When Zn$_2$ScBa (P4/mmm, #123) is calculated with PET-OMAD-S (machine-learned potential), the mean atomic volume is 23.7 Å³ per atom. When AuAgCu$_4$Y$_6$ (I4/mmm, #139) is calculated with vdW-DF2, the electronic density of states near the Fermi level (within about 0.4 eV) is 0.821 states/eV per atom. We ran PBEsol on the (11-20) face of CoCsF$_3$ (P6$_3$/mmc, #194) (9.3 Å film) and found that its workfunction is 4.16 eV. We ran r2SCAN on the neutral Zn vacancy (VZn) in Sn$_2$Zn$_3$CdO$_8$ (R-3m, #166) (28-atom cell) and found that its average nearest-neighbor outward relaxation at the defect site is 0.129 Å and its maximum change in position of a host atom is 0.160 Å. When CsO$_4$Br (I4$_1$/amd, #141) is calculated with r2SCAN, the m$_e$* is 0.69 m₀. We ran r2SCAN+rVV10 on a Re atom occupying a W lattice site (ReW) (site 3 of 3) in Al$_2$W$_5$C$_3$ (R-3m, #166) (1 in 20) (remark: doubtful: the cells may differ in a second way, such as a distortion that only some of them made, so their differences needn't come from the stated change) and found that its substitution energy is -0.06 eV. We ran HSE06 on Re substituting for Zr (4-fold site) in Zr3GeO8 (I-42m) (16.7% Re) and found that its computed maximum gap around the Fermi energy is 2.682 eV, its computed occupied-unoccupied gap is 2.682 eV and its total spin moment m$_s$ of the cell is 3 Bohr magnetons. We ran r2SCAN+SOC on a Sb atom occupying a S lattice site (SbS) (next to 3 Sn) in Sn$_3$ZrS$_4$Se$_4$ (C2/m, #12) (1 in 8) (remark: doubtful: it includes the strain energy of another functional's geometry) and found that its substitution energy is 1.12 eV. We ran AM05 on an Al atom occupying a Si lattice site (AlSi) (site 2 of 3) in β′-Mg$_9$Si$_5$ (1 in 10) (remark: doubtful: it includes the strain energy of another functional's geometry) and found that its substitution energy is 0.71 eV. When AuCuNi$_8$ (C2/m, #12) is calculated with LDA, the electronic density of states near the Fermi level (within about 0.4 eV) is 1.513 states/eV per atom, the spin polarization P close to the Fermi level is -56.23 % and the maximum spin magnetic moment on a single atom is 0.606 Bohr magnetons. When the neutral Pd vacancy (VPd) (4-fold site) in Al$_2$Pd$_3$Y (P6$_3$/mmc, #194) (36-atom cell) is calculated with PBEsol, the electronic density of states near the Fermi level (within about 0.4 eV) is 0.468 states/eV per atom. When B$_4$P$_3$N (Imm2, #44) is calculated with rev-vdW-DF2 (remark: doubtful: the gap is so narrow that the bands may be inverted), the m$_h$* (harmonic average over directions) is 0.322 m₀. We ran PBEsol on Ti$_5$O$_2$ (C2/c, #15) and found that its K$_0$ is 178 GPa. We ran PBEsol on the neutral La vacancy (VLa) (site 1 of 4) in Sn$_2$ScLa$_9$ (P4/mmm, #123) (24-atom cell) and found that its electronic density of states near the Fermi level (within about 0.4 eV) is 1.280 states/eV per atom. We ran r2SCAN+SOC on the neutral Pd vacancy (VPd) (site 2 of 5) in SnPd$_{14}$Ti (P4/mmm, #123) (32-atom cell) and found that its electronic density of states near the Fermi level (within about 0.4 eV) is 0.953 states/eV per atom. We ran r2SCAN+D3(BJ)-ATM on the (110) face of RhRuNbSc (F-43m, #216) (6.7 Å film) and found that its workfunction is 4.25 eV. We ran LDA on Au$_6$Ca$_3$Si$_2$Ge$_4$ (Fmm2, #42) and found that its electronic density of states near the Fermi level (within about 0.4 eV) is 0.300 states/eV per atom. When Nb$_8$As$_3$P$_5$ (Pmm2, #25) is calculated with optB86b-vdW, the electronic density of states near the Fermi level (within about 0.4 eV) is 0.295 states/eV per atom. We ran HSE06 on Sn substituting for Si in CuSiO3 (Pmma) (1 in 6) (remark: not the ground state) and found that its computed maximum gap around the Fermi energy is 3.510 eV, its computed occupied-unoccupied gap is 3.510 eV, its total spin moment m$_s$ of the cell is 6 Bohr magnetons and its maximum spin magnetic moment on a single atom is 0.778 Bohr magnetons. Measurements on undoped CuSiO3 (dehydrated dioptase, R-3) find a band gap of 3.52 eV (powder, 300 K, UV-VIS reflectance). When the (100) face of Pt$_3$Co (I4/mmm, #139) (5.7 Å film) is calculated with r2SCAN+rVV10, the magnetic moment per atom is 0.78 Bohr magnetons per atom. When the (010) face of Zn$_2$HgSSe$_2$ (Cm, #8) (6.0 Å film) is calculated with PBEsol, the electron affinity (EA) is 4.11 eV. We ran PBEsol on the (010) surface of Na2CrF4 (P21/c) (14.0 Å film) and found that its electron affinity (EA) is 1.53 eV. When the (110) face of PtIrSc$_2$ (P4/mmm, #123) (9.1 Å film) is calculated with LDA, the workfunction is 3.86 eV. When the (10-10) surface of Sc3RhNi2Sn3 (P-62m) (12.6 Å film) is calculated with r2SCAN, the specific surface energy is 1.61 J/m2.